Calculated properties

| Compound | Space group | System | Method | Remark | Average volume per atom [Å³ per atom] | experimental value |
|---|---|---|---|---|---|---|
| Pb2SiC3 | P3m1 | - | LDA | - | 15.0 | - |
| AcCuOTe | P4/nmm, No. 129 | - | SevenNet-0 (machine-learned potential) | - | 21.8 | - |
| La8SSe11 | Pm, No. 6 | - | HSE06 | - | 27.9 | - |
| BaPd2Au4 | I4/mmm | - | PET-MAD-S 1.6 (machine-learned potential) | - | 20.0 | - |
| Hg2SSe3Si | P1, No. 1 | - | PBEsol | - | 24.8 | - |
| BaSr3CaO5 | Cm | - | PBEsol | - | 16.9 | - |
| L12 TiPt3 | Pm-3m | - | r2SCAN | - | 15.1 | volume = 14.80 Å³/atom (diffraction) |
| HgMgSeTe | Cm, No. 8 | - | PBEsol | - | 30.7 | - |
| AgC2Na | P4/mmm, No. 123 | - | PBEsol | - | 18.2 | - |
| fluorite-type PtAl2 | Fm-3m | +2.4% uniaxial strain along [111] | r2SCAN | - | 17.3 | unstrained PtAl2 (Fm-3m): volume = 17.20 Å³/atom (diffraction) |
| Cd3GeI8 | R-3m, No. 166 | +1% biaxial strain in the (0001) plane | r²SCAN+rVV10 | - | 36.4 | - |
| Ag3AuLa | Imm2, No. 44 | - | HSE06 | - | 22.2 | - |
| Li2S3Si | Cc, No. 9 | - | PBEsol | - | 19.1 | - |
| I2K2NaORb | I4mm, No. 107 | - | HSE06 | - | 35.0 | - |
| rhombohedral dibismuth triselenide | R-3m, No. 166 | - | r²SCAN+D3(BJ) | - | 29.0 | volume = 28.38 Å³/atom (diffraction) |
| InGa4As5 | R3m | - | PET-OMat-S (machine-learned potential) | - | 25.0 | - |
| AgIrZn2 | I-4m2, No. 119 | - | PBEsol | - | 14.3 | - |
| Zr6WPt | I4/mmm | -2.4% uniaxial strain along [110] | r²SCAN+SOC | - | 20.6 | - |
| As2BGa | P-4m2, No. 115 | at 9 GPa | AM05 | - | 16.5 | - |
| BeCdHgTe3 | Cm, No. 8 | - | PBEsol | - | 29.6 | - |
| IO2F | Cc | +1% biaxial strain in the (010) plane | HSE06+D3(BJ) | doubtful: it relaxed to a cell whose proportions differ from the given one's by over 8% | 15.8 | - |
| Au5Pt | Cmmm, No. 65 | -2.4% biaxial strain in the (100) plane | r2SCAN | - | 16.9 | - |
| Ag2AuCaY2 | I4mm, No. 107 | - | OFR2 | - | 23.2 | - |
| Cd3Mg2Se6Zn | P-4m2, No. 115 | - | PET-MAD-S 1.6 (machine-learned potential) | - | 26.9 | - |